Calculated properties

Within DFT (LDA), a freestanding sheet of monoclinic Bi3SbTe6 (space group Cm, no. 8) (3 layers) is found to have an ionization potential of 5.1 eV. A freestanding sheet of Sb2Se3 (antimony(III) selenide) was studied in DFT-r2SCAN, where its ionization potential equals 5.3 eV. Within PBE+D3(BJ), a (10-10)-oriented surface of wurtzite aluminium arsenide (space group P63mc, no. 186) (7.0 Å film) is found to have an ionization potential of 5.4 eV. Experiment gives AlAs (F-43m) an ionisation energy of 6 eV. Within MS2, a sheet of 2H-CdI2 (space group P-3m1) (2 layers) is found to have an ionization potential of 6.5 eV. Within DFT-PBE, the (010) surface of Cu2SnS3 (space group Cc) (11.4 Å film) is found to have an ionization potential of 4.9 eV. As measured, Cu2SnS3 (Cc) has an ionisation energy of 5.18 eV (powder, photoemission yield spectroscopy). Within HSE06@PBE, the (010) surface of HfSiO4 (space group Cmmm) (13.1 Å film) is found to have an ionization potential of 8.5 eV. A (010)-oriented surface of monoclinic Tl3AsSe2S (space group Cm, no. 8) (14.4 Å film) was studied in MS2, where its ionization potential equals 4.7 eV. A (100)-oriented surface of monoclinic InSc2N3 (space group C2/m, no. 12) (9.6 Å film) was studied in DFT-PBE, where its ionization potential equals 4.1 eV.